Simulation summary

- PdFe2Nb2Ti (I4mm): MS2 density of states N(E) averaged over approximately EF ± 0.4 eV 0.703 states/eV per atom
- Ga4PBiSb2 (Pmm2): DFT-HSE06 isotropic shear modulus μ (Hill approximation) 36.13 GPa, Young's modulus (Voigt–Reuss–Hill average) 89.16 GPa, ν_VRH 0.234, polycrystalline longitudinal elastic wave velocity vl 4.229 km s⁻¹, polycrystalline transverse sound velocity 2.493 km s⁻¹, Debye temperature from elastic constants 273.4 K
- W2Nb3 (R-3m): DFT-PBEsol wavenumber of the lowest-lying optical phonon at the Brillouin zone centre (negative if imaginary) 145.1 cm-1
- Sr2NaAsO (P4/mmm): DFT (LDA) heat of formation -1.74 eV/atom
- BiNa2KBr6 (R3): DFT-PBEsol hole effective mass (harmonic mean over directions) 2.840 m_e, isotropic shear modulus μ (Hill approximation) 5.11 GPa, Young's modulus (Voigt–Reuss–Hill average) 13.80 GPa, second-order elastic constant C11 22.03 GPa, second-order elastic constant C12 13.42 GPa
- cadmium(II) selenide (I4/m): CAM-B3LYP calculated band gap 3.99 eV; vs experiment: CdSe (phase not stated): band gap = 1.7 eV (bulk macrocrystals)
- PdPtMg2 (P4/mmm): DFT-PBEsol density of states N(E) averaged over approximately EF ± 0.2 eV 0.218 states/eV per atom, mean carrier speed at the Fermi energy 11.11 10⁵ m/s, isotropic shear modulus μ (Hill approximation) 53.25 GPa, Young's modulus (Voigt–Reuss–Hill average) 139.2 GPa, second-order elastic constant C11 194.6 GPa, second-order elastic constant C12 66.63 GPa
- TiO2 (C2/m): DFT-PBEsol wavenumber of the lowest-lying optical phonon at the Brillouin zone centre (negative if imaginary) 136.0 cm-1
- WZr4 (I4/m): DFT-HSE06 wavenumber of the lowest-lying optical phonon at the Brillouin zone centre (negative if imaginary) 68.94 cm-1
- BiLuLi2Te4 (P2/m): DFT-PBEsol static dielectric constant κ 37.4
- ordered K0.5Na0.5BaBr3 (R3), +1.5% biaxial strain in the (0001) plane: GW (G0W0@r2SCAN) calculated direct band gap 7.019 eV
- In2Al3P5 (Imm2): DFT-r2SCAN D_calc 3.445 g/cm^3, nearest-neighbor distance averaged over all atoms 2.404 Å, lattice constant a 3.986 Å, lattice constant b 19.94 Å, c lattice constant 5.646 Å, mean bond length between the P site and its 4 nearest neighbours 2.445 Å
- ordered TiPtGe0.5Si0.5 (R3m), -3% biaxial strain in the (0001) plane, other dimensions held: DFT-PBEsol (remark: without LO-TO splitting) highest Γ-point phonon frequency 353 cm-1
- Pd3AgTa6 (Amm2), on the lattice of Ta6AgAu3: DFT-HSE06 density of states N(E) averaged over approximately EF ± 0.2 eV 0.484 states/eV per atom
- Rh3Ir (I4/mmm): DFT-HSE06 density of states N(E) averaged over approximately EF ± 0.2 eV 0.830 states/eV per atom, mean carrier speed at the Fermi energy 6.572 10⁵ m/s
- Al2ZnW (I-4m2), at 5 GPa: DFT-HSE06 (remark: without LO-TO splitting) highest Γ-point phonon frequency 377 cm-1
- β-mercuric sulfide (F-43m), +2% biaxial strain in the (001) plane: PET-OMAD-S+D3(BJ) (machine-learned potential) volume per atom 24.7 Å³ per atom; vs experiment: unstrained HgS (F-43m): volume = 25.05 Å³/atom (diffraction)
- ScAgIn (Pm): DFT-r2SCAN lattice constant a 4.724 Å, lattice constant b 3.239 Å, c lattice constant 4.725 Å, D_calc 7.096 g/cm^3, nearest-neighbor distance averaged over all atoms 2.876 Å, average distance from In to its 3 nearest neighbors 2.728 Å
- WF5 (C2/c), +2.4% biaxial strain in the (001) plane: rVV10 (remark: without LO-TO splitting) highest Γ-point phonon frequency 684 cm-1; vs experiment: unstrained WF5 (C2/m): highest zone-centre phonon = 751 cm⁻¹ (powder, 295 K, ATR infrared spectroscopy)
- ErMg2 (Fd-3m): DFT-PBEsol net spin moment 0.80 μ_B/atom
- Ir2EuGe2 (Fmmm): DFT-HSE06 net spin moment 1.40 μ_B/atom
- In6NP4As (R3), -1% biaxial strain in the (0001) plane: DFT-HSE06 calculated direct band gap 0.509 eV
- InHg2AgSe4 (I-42m): r2SCAN+D3(BJ) heat of formation -0.37 eV/atom
- TaIr2 (Cmcm): PET-OMat-S (machine-learned potential) wavenumber of the lowest-lying optical phonon at the Brillouin zone centre (negative if imaginary) 87.33 cm-1